Within DFT (PBE), LuZrPtAu3 (space group #8) (at 16 GPa) is found to have a cell volume per atom of 18 Å³ per atom.
VCoAg (space group Imm2) (+3% biaxial strain in the (001) plane, other dimensions held) was studied in DFT (PBE) (remark: doubtful), where its density of states within about 0.2 eV of the Fermi energy equals 0.976 states/eV per atom, its avg. Fermi velocity vF equals 1.818 10⁵ m/s, its E(ε) − E(0) equals 26.40 meV per atom and its mean in-plane normal stress in the tension-positive convention equals 9.598 GPa.
Within DFT (PBE), beta-quartz silica (at 5 GPa) is found to have a lattice parameter a of 5.056 angstrom, a c-axis length of 5.572 angstrom, a volumetric mass density of 2.426 g/cc, a mean nearest-neighbor separation of 1.619 angstrom, a shortest O–neighbor distance in the first coordination shell of 1.619 angstrom and a largest O–ligand distance in the first coordination shell of 1.619 angstrom. In the lab, SiO2 (high quartz (hexagonal, called α in source), P6222) at ambient pressure shows a density of 2.533 g/cm³ (high-temperature form). In the lab, SiO2 (high-quartz, P6222) at ambient pressure shows a = 5.038, c = 5.46 Å.
ordered VPtS0.5Se3.5 (space group #156) was studied in PBE+D3(BJ), where its net magnetization equals 0.2 μ_B/atom.
Mg2ZnO3 (space group #164) (uniaxial strain ∥ [0001]: -0.5%) was studied in WC, where its calculated min. direct gap equals 3.200 eV.
Within MACE-MPA-0 (machine-learned potential), ordered GaSb0.5As0.5 (space group #25) is found to have a cell volume per atom of 27 Å³ per atom.
Within DFT (PBE), lutetium monosulfide (space group #216) is found to have a cell volume per atom of 27 Å³ per atom. Experiment gives LuS (Fm-3m) a volume of 19.12 Å³/atom (diffraction).
Within DFT (PBE), double perovskite BYNO (biaxial ε∥ = +1.5%, (110) plane) is found to have a lowest optical-branch frequency at the BZ center (negative for an imaginary mode) of -88.59 cm^-1, a mean electronic dielectric constant ε∞ of 4.798 and an orientationally averaged refractive index in the long-wavelength limit of 2.191.
Within DFT (PBEsol), Sc3InAl2N6 (space group #8) (biaxial ε∥ = +0.75%, (001) plane) is found to have a cell volume per atom of 11 Å³ per atom.
Within PET-MAD-S 1.6 (machine-learned potential), In2GaP3 (space group #119) is found to have a cell volume per atom of 24 Å³ per atom.
Within GW (G₀W₀@PBE), K2NaCl3 (space group #164) (biaxial ε∥ = +2.4%, (0001) plane) is found to have a calculated E_gap of 7.7 eV.
Ge2NBr (space group Pmn21) was studied in GLLB-SC, where its CBM effective mass equals 0.31 m_e.